Calculated properties

TiCoNiSi₆ (P3m1, No. 156) (-1% strain applied along the [1-100] axis) was studied in AM05 (remark: doubtful: the average over energy may be far from the value at the Fermi level itself, and can even change the other way), where its DOS near E_F (about ±0.2 eV) equals 0.247 states/eV per atom.

RuNi₂Ge (Fm-3m, No. 225) was studied in MACE-MPA-0 (machine-learned potential), where its formation energy per atom equals 0.09 eV/atom.

Na₂PtH₄ (I4/mmm, No. 139) (-1.5% (100) biaxial strain) was studied in PET-OMAD-S (machine-learned potential), where its atomic volume equals 12.5 Å^3/atom. In the lab, unstrained Na2PtH4 (I4/mmm) shows a volume of 13.49 Å³/atom (diffraction).

Within DFT-LDA, Ge₂SiN₄ (P2₁/m, No. 11) is found to have a minimum distance from N to its nearest neighbors of 1.722 angstrom and a longest N bond length in the first coordination shell of 1.845 angstrom.